WC-type ZrSe(11-20) surface (P-6m2, No. 187) (15.9 Å film) was studied in HSE06, where its computed Eg (direct) equals 0.281 eV.
ceria (CeO2) (Fm-3m) was studied in optB88-vdW, where its computed Eg (direct) equals 1.764 eV. Experiment gives CeO2 (Fm-3m) a smallest direct gap of 3.37 eV (fluorite, powder, diffuse reflectance).
rhombohedral La2ZnPtO6 (R-3, No. 148) was studied in vdW-DF3-opt1, where its computed Eg (direct) equals 1.824 eV.
Within r2SCAN+D4, monoclinic MgCd2Cl6 (C2/m, No. 12) is found to have a computed Eg (direct) of 4.550 eV.
Within HSE06, a (110) film of Al2PAs (about 8 Å thick) is found to have a computed Eg (direct) of 2.212 eV.
GaAl2As3 (P63mc) was studied in PBEsol, where its computed Eg (direct) equals 1.006 eV.
Within HSE06, rhombohedral AlBN2(11-20) surface (R3m, No. 160) (7.1 Å film) is found to have a computed Eg (direct) of 3.559 eV.
Within r2SCAN+rVV10, a sheet of ZrPt2Se5Te (Cm) (2 layers) is found to have a computed Eg (direct) of 0.827 eV.